ordered In<sub>0.5</sub>Ga<sub>0.5</sub>N in Cm was studied in PET-OMAD-S (machine-learned potential), where its G<sub>VRH</sub> equals 70.78 GPa and its Hill Young's modulus E<sub>H</sub> equals 183.7 GPa. rock salt baria was studied in PET-OMat-S (machine-learned potential), where its G<sub>VRH</sub> equals 37.26 GPa, its Hill Young's modulus E<sub>H</sub> equals 94.45 GPa, its second-order elastic constant C<sub>11</sub> equals 120.2 GPa, its second-order elastic constant C<sub>12</sub> equals 41.50 GPa, its second-order elastic constant C<sub>44</sub> equals 35.94 GPa and its polycrystalline Poisson's ratio ν (Hill average) equals 0.268. In the lab, it shows a shear modulus of 35.4 GPa, a C11 of 121 GPa (rocksalt), a C12 of 48.1 GPa (single crystal, 293 K, ultrasonic), a C44 of 33.7 GPa (experimental value quoted from Madelung's handbook) and a Poisson's ratio of 0.282 (rock salt, 280 K, adiabatic, Hill average of single-crystal constants, ultrasonic pulse). rock-salt ScN in Fm-3m (on the lattice of HfN) was studied in PET-OMat-S (machine-learned potential), where its G<sub>VRH</sub> equals 148.2 GPa, its Hill Young's modulus E<sub>H</sub> equals 352.1 GPa, its second-order elastic constant C<sub>11</sub> equals 360.9 GPa, its second-order elastic constant C<sub>12</sub> equals 101.3 GPa, its second-order elastic constant C<sub>44</sub> equals 162.0 GPa and its polycrystalline Poisson's ratio ν (Hill average) equals 0.188. Within GFN1-xTB (tight binding), rock salt gallium monophosphide in Fm-3m is found to have a G<sub>VRH</sub> of 36.84 GPa, a Hill Young's modulus E<sub>H</sub> of 95.88 GPa, a second-order elastic constant C<sub>11</sub> of 141.7 GPa, a second-order elastic constant C<sub>12</sub> of 49.84 GPa and a second-order elastic constant C<sub>44</sub> of 31.79 GPa. Experimentally, GaP (zincblende, F-43m) has a shear modulus of 58 GPa (isotropic polycrystal average) and a Young's modulus of 142.9 GPa (isotropic polycrystal average). HfSiC<sub>2</sub> in P6<sub>3</sub>mc was studied in PET-OMAD-S (machine-learned potential), where its G<sub>VRH</sub> equals 53.50 GPa, its Hill Young's modulus E<sub>H</sub> equals 145.0 GPa, its second-order elastic constant C<sub>11</sub> equals 276.3 GPa, its second-order elastic constant C<sub>12</sub> equals 99.62 GPa, its second-order elastic constant C<sub>13</sub> equals 114.1 GPa and its second-order elastic constant C<sub>33</sub> equals 300.2 GPa. Within MACE-MPA-0 (machine-learned potential), Sr2NbZrO6 in P4/mmm is found to have a G<sub>VRH</sub> of 77.58 GPa, a Hill Young's modulus E<sub>H</sub> of 200.1 GPa, a second-order elastic constant C<sub>11</sub> of 316.3 GPa, a second-order elastic constant C<sub>12</sub> of 81.00 GPa, a second-order elastic constant C<sub>13</sub> of 81.96 GPa and a second-order elastic constant C<sub>33</sub> of 306.5 GPa. Within PET-OMat-S (machine-learned potential), Pb<sub>4</sub>CdSe<sub>5</sub> in I4/mmm is found to have a G<sub>VRH</sub> of 21.81 GPa, a Hill Young's modulus E<sub>H</sub> of 55.69 GPa, a second-order elastic constant C<sub>11</sub> of 69.93 GPa, a second-order elastic constant C<sub>12</sub> of 40.60 GPa, a second-order elastic constant C<sub>13</sub> of 13.14 GPa and a second-order elastic constant C<sub>33</sub> of 100.9 GPa. Cs2NaInF6 in Fm-3m was studied in MACE-MPA-0 (machine-learned potential), where its G<sub>VRH</sub> equals 17.59 GPa, its Hill Young's modulus E<sub>H</sub> equals 44.55 GPa, its second-order elastic constant C<sub>11</sub> equals 50.36 GPa, its second-order elastic constant C<sub>12</sub> equals 22.39 GPa, its second-order elastic constant C<sub>44</sub> equals 20.51 GPa and its polycrystalline Poisson's ratio ν (Hill average) equals 0.266. Cd3SSeTe in P3m1 was studied in PET-OMat-S+D3(BJ) (machine-learned potential), where its G<sub>VRH</sub> equals 13.57 GPa, its Hill Young's modulus E<sub>H</sub> equals 37.19 GPa, its second-order elastic constant C<sub>11</sub> equals 65.53 GPa, its second-order elastic constant C<sub>12</sub> equals 39.51 GPa, its second-order elastic constant C<sub>13</sub> equals 35.72 GPa and its second-order elastic constant C<sub>33</sub> equals 76.15 GPa. Within GFN1-xTB (tight binding), fcc palladium is found to have a G<sub>VRH</sub> of 12.70 GPa, a Hill Young's modulus E<sub>H</sub> of 37.04 GPa, a second-order elastic constant C<sub>11</sub> of 155.0 GPa, a second-order elastic constant C<sub>12</sub> of 147.3 GPa, a second-order elastic constant C<sub>44</sub> of 26.54 GPa and a polycrystalline Poisson's ratio ν (Hill average) of 0.459. In experiments on Pd (Fm-3m), the shear modulus is 43 GPa (polycrystal), the Young's modulus is 123 GPa (polycrystal, 293 K), the C11 is 227 GPa (cubic, single crystal, 298 K, adiabatic), the C12 is 176.04 GPa (single crystal, 300 K), the C44 is 71.7 GPa (at room temperature, on a single crystal) and the Poisson's ratio is 0.39 (fcc). Within PET-OMat-S (machine-learned potential), Ru4AsP in P4mm is found to have a G<sub>VRH</sub> of 79.57 GPa, a Hill Young's modulus E<sub>H</sub> of 213.7 GPa, a second-order elastic constant C<sub>11</sub> of 311.2 GPa, a second-order elastic constant C<sub>12</sub> of 155.3 GPa, a second-order elastic constant C<sub>13</sub> of 164.6 GPa and a second-order elastic constant C<sub>33</sub> of 493.3 GPa. fluorite-type cobalt disilicide was studied in CHGNet 0.3.0 (machine-learned potential), where its G<sub>VRH</sub> equals 25.64 GPa, its Hill Young's modulus E<sub>H</sub> equals 73.07 GPa, its second-order elastic constant C<sub>11</sub> equals 196.1 GPa, its second-order elastic constant C<sub>12</sub> equals 145.8 GPa, its second-order elastic constant C<sub>44</sub> equals 25.94 GPa and its polycrystalline Poisson's ratio ν (Hill average) equals 0.425. Experiment gives it a Young's modulus of 160 GPa, a C11 of 225 GPa (single crystal, 298 K, ultrasonic), a C12 of 138 GPa (single crystal, 298 K, ultrasonic) and a C44 of 84 GPa (single crystal, 298 K, ultrasonic). Within MACE-MPA-0 (machine-learned potential), ordered Hg<sub>0.25</sub>Zn<sub>0.75</sub>Te in Cm is found to have a G<sub>VRH</sub> of 18.49 GPa, a Hill Young's modulus E<sub>H</sub> of 48.55 GPa, a polycrystalline Poisson's ratio ν (Hill average) of 0.312, a longitudinal wave speed c<sub>L</sub> in a polycrystal of 3.369 km s⁻¹, a transverse acoustic velocity v<sub>T</sub> in polycrystalline form of 1.760 km s⁻¹ and a Debye temperature Θ<sub>D</sub> from the average sound velocity of 185.5 K. Ge9Si5 in R3m was studied in GFN1-xTB (tight binding), where its G<sub>VRH</sub> equals 37.70 GPa, its Hill Young's modulus E<sub>H</sub> equals 96.61 GPa, its second-order elastic constant C<sub>11</sub> equals 129.3 GPa, its second-order elastic constant C<sub>12</sub> equals 49.05 GPa and its second-order elastic constant C<sub>13</sub> equals 42.96 GPa. rhodium aluminide in Pm-3m (with the lattice vectors of CoAl) was studied in MACE-MPA-0 (machine-learned potential), where its G<sub>VRH</sub> equals 187.5 GPa, its Hill Young's modulus E<sub>H</sub> equals 482.4 GPa, its second-order elastic constant C<sub>11</sub> equals 616.0 GPa, its second-order elastic constant C<sub>12</sub> equals 256.7 GPa, its second-order elastic constant C<sub>44</sub> equals 193.0 GPa and its polycrystalline Poisson's ratio ν (Hill average) equals 0.286. alpha-aluminium was studied in PET-OMat-S (machine-learned potential), where its G<sub>VRH</sub> equals 26.90 GPa, its Hill Young's modulus E<sub>H</sub> equals 72.19 GPa, its second-order elastic constant C<sub>11</sub> equals 104.8 GPa, its second-order elastic constant C<sub>12</sub> equals 61.78 GPa, its second-order elastic constant C<sub>44</sub> equals 31.21 GPa and its polycrystalline Poisson's ratio ν (Hill average) equals 0.342. When Al (Fm-3m) is measured, the shear modulus is 25 GPa (approximate), the Young's modulus is 70 GPa (fcc), the C11 is 106.8 GPa (fcc, single crystal), the C12 is 61 GPa (face-centred cubic, literature experiment), the C44 is 28.5 GPa (single crystal, 293 K, ultrasonic) and the Poisson's ratio is 0.345 (fcc). ordered Mg<sub>0.2</sub>Zn<sub>0.8</sub>O in I-4m2 was studied in rigid-ion Morse (force field), where its G<sub>VRH</sub> equals 36.24 GPa, its Hill Young's modulus E<sub>H</sub> equals 100.4 GPa, its second-order elastic constant C<sub>11</sub> equals 216.3 GPa, its second-order elastic constant C<sub>12</sub> equals 83.09 GPa, its second-order elastic constant C<sub>13</sub> equals 135.4 GPa and its second-order elastic constant C<sub>33</sub> equals 163.9 GPa. MgAl<sub>2</sub>ZrO<sub>6</sub> in P4/mmm was studied in SevenNet-0 (machine-learned potential), where its G<sub>VRH</sub> equals 105.5 GPa, its Hill Young's modulus E<sub>H</sub> equals 270.2 GPa, its second-order elastic constant C<sub>11</sub> equals 387.1 GPa, its second-order elastic constant C<sub>12</sub> equals 115.8 GPa, its second-order elastic constant C<sub>13</sub> equals 124.1 GPa and its second-order elastic constant C<sub>33</sub> equals 351.6 GPa. Within DFT-LDA, cubic strontium zirconium trioxide is found to have a G<sub>VRH</sub> of 100.4 GPa, a Hill Young's modulus E<sub>H</sub> of 253.1 GPa, a second-order elastic constant C<sub>11</sub> of 367.7 GPa, a second-order elastic constant C<sub>12</sub> of 80.37 GPa and a second-order elastic constant C<sub>44</sub> of 78.69 GPa. Experiment gives SrZrO3 (perovskite, Pnma) a Young's modulus of 170 GPa. Gd2Ru3Fe3Si4 in P2/m was studied in PET-OMat-S (machine-learned potential), where its G<sub>VRH</sub> equals 78.66 GPa and its Hill Young's modulus E<sub>H</sub> equals 200.5 GPa. γ-trisilicon tetranitride was studied in DFT (PBEsol), where its G<sub>VRH</sub> equals 254.7 GPa, its Hill Young's modulus E<sub>H</sub> equals 599.3 GPa, its second-order elastic constant C<sub>11</sub> equals 537.3 GPa, its second-order elastic constant C<sub>12</sub> equals 194.3 GPa and its second-order elastic constant C<sub>44</sub> equals 332.1 GPa. In the lab, Si3N4 (Fd-3m) shows a shear modulus of 148 GPa (γ, spinel, nanoindentation) and a Young's modulus of 583.8 GPa (cubic spinel (gamma), ceramic, Brillouin scattering). AgMnAsS<sub>3</sub> in Cc was studied in MACE-MPA-0 (machine-learned potential) (remark: not the ground state), where its G<sub>VRH</sub> equals 11.36 GPa, its Hill Young's modulus E<sub>H</sub> equals 30.81 GPa, its polycrystalline Poisson's ratio ν (Hill average) equals 0.356, its longitudinal wave speed c<sub>L</sub> in a polycrystal equals 3.500 km s⁻¹, its transverse acoustic velocity v<sub>T</sub> in polycrystalline form equals 1.656 km s⁻¹ and its Debye temperature Θ<sub>D</sub> from the average sound velocity equals 197.1 K. Cd<sub>3</sub>MgS<sub>3</sub>Se in P3m1 was studied in DFT (PBE), where its G<sub>VRH</sub> equals 16.71 GPa, its Hill Young's modulus E<sub>H</sub> equals 45.25 GPa, its second-order elastic constant C<sub>11</sub> equals 75.61 GPa, its second-order elastic constant C<sub>12</sub> equals 42.92 GPa and its second-order elastic constant C<sub>13</sub> equals 36.49 GPa. Within PET-OMAD-S (machine-learned potential), HfMoN in Pmn2<sub>1</sub> is found to have a G<sub>VRH</sub> of 112.2 GPa and a Hill Young's modulus E<sub>H</sub> of 289.9 GPa.